{"formula": "CoAuCu", "sg": "P3m1", "case": "+2% biaxial strain in the (11-20) plane", "xc": "r²SCAN+rVV10", "density of electronic states g(E) within roughly 0.2 eV on either side of the Fermi level [states/eV per atom]": 0.653, "mean Fermi speed [10⁵ m/s]": 4.533, "spin polarisation in the vicinity of the Fermi level [%]": -58.68, "maximum site-projected spin moment [μ_B]": 2.066, "E(ε) − E(0) [meV per atom]": 8.346, "avg. in-plane stress (+ = tension) [GPa]": 4.884}
{"formula": "FeGaSi", "sg": "F-43m", "xc": "HSE06 hybrid DFT", "compression modulus [GPa]": 158}
{"formula": "TaW2VP4", "sg": "P-6m2", "xc": "HSE06 hybrid DFT", "density of electronic states g(E) within roughly 0.2 eV on either side of the Fermi level [states/eV per atom]": 0.394}
{"formula": "GaAl3In2As4P2", "sg": "Cm, No. 8", "case": "at 3 GPa", "xc": "r2SCAN meta-GGA", "remark": "without LO-TO splitting", "highest phonon wavenumber at q = 0 (without LO–TO splitting) [cm⁻¹]": 406}
{"formula": "Al2InPAs2", "sg": "I-4m2, No. 119", "xc": "WC", "hole effective mass mh* harmonically averaged over directions [m0]": 0.196}
{"formula": "Al2B", "sg": "P-3m1, No. 164", "case": "with the lattice vectors of Al2C", "xc": "DFT-LDA", "remark": "without LO-TO splitting", "highest phonon wavenumber at q = 0 (without LO–TO splitting) [cm⁻¹]": 658}
{"formula": "SnNbTa", "sg": "I4mm, No. 107", "xc": "r²SCAN+SOC", "calculated band-gap energy [eV]": 0.00}
{"formula": "Mo2ZrSi6", "sg": "C222, No. 21", "xc": "MS1", "calculated band-gap energy [eV]": 0.00}
{"formula": "NaRbTeCl6", "sg": "P312, No. 149", "xc": "DFT-LDA", "remark": "doubtful", "hole effective mass mh* harmonically averaged over directions [m0]": 5.440}
{"formula": "Ga3In3SbAs5", "sg": "Pmm2, No. 25", "xc": "HISS+SOC", "effective mass of electrons [m0]": 0.05}
{"formula": "CdZnSSe", "sg": "P3m1", "case": "-1.6% biaxial strain in the (0001) plane", "measured": "Cd0.5Zn0.5S0.5Se0.5 (wurtzite, P63mc): band gap = 2.45 eV (film, 300 K, optical transmission)", "xc": "SCAN0", "calculated smallest valence-to-conduction band gap at the same k-point [eV]": 3.096}
{"formula": "In6PSb2As3", "sg": "C2, No. 5", "xc": "DFT (PBEsol)", "polycrystalline longitudinal elastic wave velocity vl [km/s]": 3.915, "transverse elastic wave velocity in the polycrystal [km/s]": 2.109, "Debye temperature (elastic) [K]": 226.4}
{"formula": "Al2Tl2TeSe3", "sg": "P3m1", "xc": "r2SCAN meta-GGA", "density of electronic states g(E) within roughly 0.2 eV on either side of the Fermi level [states/eV per atom]": 0.069}
{"formula": "AuTiZr2", "sg": "P42/mmc, No. 131", "xc": "EAM (force field)", "elastic modulus C11 [GPa]": 186.3, "elastic modulus C12 [GPa]": 64.87, "elastic modulus C13 [GPa]": 72.90, "elastic modulus C33 [GPa]": 201.3, "elastic modulus C44 [GPa]": 8.76}
{"formula": "TaW3Si2C6", "sg": "P3m1, No. 156", "xc": "DFT-LDA", "density of electronic states g(E) within roughly 0.4 eV on either side of the Fermi level [states/eV per atom]": 0.459}
{"formula": "Al5InN4As2", "sg": "R3, No. 146", "xc": "TM", "formation energy [eV per atom]": -0.66}
{"formula": "CuMoTi2", "sg": "Fm-3m, No. 225", "xc": "r2SCAN meta-GGA", "elastic modulus C44 [GPa]": 73.37, "Hill-averaged Poisson ratio": 0.325, "polycrystalline longitudinal elastic wave velocity vl [km/s]": 5.966, "transverse elastic wave velocity in the polycrystal [km/s]": 3.040, "Debye temperature (elastic) [K]": 411.8}
{"formula": "Hg4CdSe3Te2", "sg": "Imm2, No. 44", "case": "biaxially strained by -0.8% in the (001) plane", "xc": "r²SCAN+rVV10", "mean atomic volume [Å³/atom]": 31.1}
{"formula": "Ca4S3Se", "sg": "P4/mmm, No. 123", "case": "at 1.5 GPa", "xc": "DFT (PBEsol)", "remark": "without LO-TO splitting", "highest phonon wavenumber at q = 0 (without LO–TO splitting) [cm⁻¹]": 285}
{"formula": "BiPb2Sr", "sg": "P4/mmm, No. 123", "case": "biaxially strained by +0.8% in the (110) plane", "xc": "sX-LDA", "remark": "doubtful", "density of electronic states g(E) within roughly 0.2 eV on either side of the Fermi level [states/eV per atom]": 0.515}
{"formula": "TlAgCs2F6", "sg": "Fm-3m, No. 225", "xc": "GAM", "mean atomic volume [Å³/atom]": 20.6}
{"formula": "MoNiSi2", "sg": "P4/nmm", "xc": "DFT-LDA", "mean atomic volume [Å³/atom]": 12.6}
{"formula": "ZnRhTi", "sg": "C2/c, No. 15", "xc": "SG4", "density of electronic states g(E) within roughly 0.2 eV on either side of the Fermi level [states/eV per atom]": 0.625}
{"formula": "ZnAuPd", "sg": "Cm, No. 8", "xc": "DFT-LDA", "formation energy [eV per atom]": -0.42}
{"formula": "D022 Ni3V", "sg": "I4/mmm, No. 139", "case": "+2.25% shear, axes [100] and [001]", "xc": "r²SCAN+rVV10", "density of electronic states g(E) within roughly 0.2 eV on either side of the Fermi level [states/eV per atom]": 0.608, "mean Fermi speed [10⁵ m/s]": 2.933, "E(ε) − E(0) [meV per atom]": 2.667, "shear stress τ [GPa]": 3.525}
{"formula": "Sr2GeO4", "sg": "I4/mmm, No. 139", "case": "biaxially strained by +1.5% in the (001) plane", "xc": "r2SCAN meta-GGA", "unit-cell edge length a [angstrom]": 3.898, "lattice constant c [angstrom]": 12.26, "ρ [g/cm^3]": 5.562, "avg. NN distance rNN [angstrom]": 2.074, "minimum distance from Ge to its nearest neighbors [angstrom]": 1.884, "longest Ge bond length in the first coordination shell [angstrom]": 1.949}
{"formula": "ZnBeTeSe", "sg": "Pmc21, No. 26", "xc": "DFT (PBEsol)", "hole effective mass mh* harmonically averaged over directions [m0]": 0.367, "Voigt–Reuss–Hill shear modulus [GPa]": 33.81, "Hill Young's modulus EH [GPa]": 85.77, "Γ-point frequency of the computational cell's topmost phonon branch [cm⁻¹]": 479.6, "ΔE_mix vs. Pmc21 BeZnTe2 and Pmc21 BeZnSe2 [meV per atom]": 37.43, "Hill-averaged Poisson ratio": 0.268}
{"formula": "BiRhF6", "sg": "R-3", "xc": "DFT (PBEsol)", "lowest zone-center optical phonon frequency (negative if imaginary) [cm⁻¹]": 117.3, "mean high-frequency relative permittivity": 3.813, "zero-frequency electronic refractive index (directional average)": 1.953}
{"formula": "In2Zn2LuY3", "sg": "P-4m2, No. 115", "xc": "DFT (PBEsol)", "ρ [g/cm^3]": 7.110, "avg. NN distance rNN [angstrom]": 3.108, "unit-cell edge length a [angstrom]": 5.092, "lattice constant c [angstrom]": 7.225, "mean bond length at the Y site for 8-fold coordination [angstrom]": 3.129, "mean bond length at the Lu site for 8-fold coordination [angstrom]": 3.099}
{"formula": "Ir3YB2", "sg": "P6/mmm, No. 191", "xc": "DFT (PBEsol)", "density of electronic states g(E) within roughly 0.2 eV on either side of the Fermi level [states/eV per atom]": 0.331}
{"formula": "Ti4AlO2S", "sg": "P-6m2", "xc": "WC", "calculated band-gap energy [eV]": 0.00}
{"formula": "TiCrNiAl", "sg": "F-43m", "case": "-2.4% uniaxial strain along [001]", "xc": "DFT (PBEsol)", "remark": "without LO-TO splitting", "highest phonon wavenumber at q = 0 (without LO–TO splitting) [cm⁻¹]": 344}